First-principles data

yavapaiite-type SrGeP2O8 in C2/m, +0.5% strain applied along the [010] axis by GGA-PBEsol => V/N 12 Å³ per atom; vs experiment: unstrained SrGeP2O8 (C2/c): volume = 12.17 Å³/atom (293 K, diffraction)